Computed values

B$_{6}$P in R$\bar{3}$m by optB86b-vdW -> volume per atom 8.8 Å3/atom
Tl$_{2}$TeI$_{6}$ in P2$_{1}$/c by rVV10 -> volume per atom 41.0 Å3/atom; vs observed: volume = 40.12 Å³/atom (diffraction)
MnBaF$_{4}$ in Cmc2$_{1}$ by LAK -> volume per atom 16.0 Å3/atom; vs observed: volume = 15.93 Å³/atom (245 K, diffraction)
CsSnI3 in Pnma by LAK (remark: it relaxed far from the starting structure) -> volume per atom 48.7 Å3/atom; vs observed: volume = 43.59 Å³/atom (300 K, diffraction)
EuF$_{2}$ in Fm$\bar{3}$m by vdW-DF-cx -> volume per atom 16.2 Å3/atom; vs observed: volume = 16.23 Å³/atom (diffraction)
CaSi$_{2}$B$_{2}$O$_{8}$ in Pnma by r2SCANh -> volume per atom 10.4 Å3/atom; vs observed: volume = 10.45 Å³/atom (298 K, diffraction)
Hg3Se2Br2 in C2/m by MS2 -> volume per atom 29.9 Å3/atom; vs observed: volume = 28.79 Å³/atom (diffraction)
KYbW2O8 in C2/c by PBE+D3 -> volume per atom 13.2 Å3/atom
PbCuAsS3 in Pmn21 by HSE06+D3 -> volume per atom 21.4 Å3/atom; vs observed: volume = 22.44 Å³/atom (diffraction)
hexagonal MnAs by AM05 -> volume per atom 14.6 Å3/atom; vs observed: MnAs (Pnma): volume = 16.73 Å³/atom (diffraction)
AlSrLiF$_{6}$ (LiSAF) by r2SCAN+rVV10 -> volume per atom 12.5 Å3/atom
Ta$_{4}$Ba$_{5}$O$_{15}$ in P$\bar{3}$m1 by MS2 -> volume per atom 14.3 Å3/atom; vs observed: volume = 14.29 Å³/atom (298 K, diffraction)
Pd$_{2}$EuSi$_{2}$ in I4/mmm by BLYP -> volume per atom 19.1 Å3/atom
PbFCl-type LaOCl by BLYP -> volume per atom 20.9 Å3/atom; vs observed: volume = 19.47 Å³/atom (293 K, diffraction)
Cu$_{3}$MgO$_{6}$H$_{6}$Cl$_{2}$ in P$\bar{3}$m1 by vdW-DF-cx -> volume per atom 10.6 Å3/atom; vs observed: volume = 10.88 Å³/atom (293 K, diffraction)
Mo$_{2}$FeRbO$_{8}$ in P$\bar{3}$m1 by BEEF-vdW -> volume per atom 18.9 Å3/atom
A15 AuZr$_{3}$ by rVV10 -> volume per atom 21.5 Å3/atom; vs observed: volume = 20.64 Å³/atom (diffraction)
AlB2-type HfB2 in P6/mmm by AM05 -> volume per atom 9.7 Å3/atom; vs observed: volume = 9.90 Å³/atom (diffraction)
alpha-KNO$_{3}$ in Pnma by r2SCAN+D4 -> volume per atom 15.2 Å3/atom; vs observed: volume = 15.96 Å³/atom (298 K, diffraction)
tetragonal CsO$_{2}$ by optB86b-vdW -> volume per atom 22.7 Å3/atom; vs observed: volume = 24.55 Å³/atom (diffraction)
Hf$_{3}$Ge$_{2}$ in P4/mbm by DFT (r2SCAN) -> volume per atom 18.8 Å3/atom
rock-salt LaTe by r2SCANh -> volume per atom 34.0 Å3/atom; vs observed: volume = 33.11 Å³/atom (diffraction)
β-MoMgO$_{4}$ in C2/m by rev-vdW-DF2 -> volume per atom 13.6 Å3/atom; vs observed: volume = 13.23 Å³/atom (293 K, diffraction)
InYBa$_{2}$Te$_{5}$ in Cmc2$_{1}$ by HSEsol -> volume per atom 35.3 Å3/atom; vs observed: volume = 35.49 Å³/atom (153 K, diffraction)